GaS in Pnnm, temperature: 300 / Boltzmann equation in the hybrid HSE06 / HSE06 lattice thermal conductivity κ_lat at 300 K, averaged over x, y and z 10.9 W m⁻¹ K⁻¹ / phonon thermal conductivity κ_ph in the direction where it is lowest, from the Boltzmann equation with HSE06 at 300 K 6.59 W m⁻¹ K⁻¹ / max-to-min anisotropy ratio of the phonon thermal conductivity at 300 K from HSE06 BTE calculations 2.01 / mean ratio of phonon linewidth to phonon frequency at 300 K from the Boltzmann equation with HSE06 force constants 1.49 % / proportion of lattice thermal conductivity due to interband phonon tunnelling at 300 K (Boltzmann transport, HSE06) 1.15 %; vs experiment: GaS (P63/mmc): thermal conductivity = 10 W/(m K) (single crystal, in the basal plane, 295 K, steady-state heat flow)
ErCu3FeTi3O12 in R-3, no. 148, temperature: 300 / Boltzmann equation in the hybrid HSE06 (remark: without scattering by spins) / HSE06 lattice thermal conductivity κ_lat at 300 K, averaged over x, y and z 2.32 W m⁻¹ K⁻¹ / phonon thermal conductivity κ_ph in the direction where it is lowest, from the Boltzmann equation with HSE06 at 300 K 2.21 W m⁻¹ K⁻¹ / max-to-min anisotropy ratio of the phonon thermal conductivity at 300 K from HSE06 BTE calculations 1.07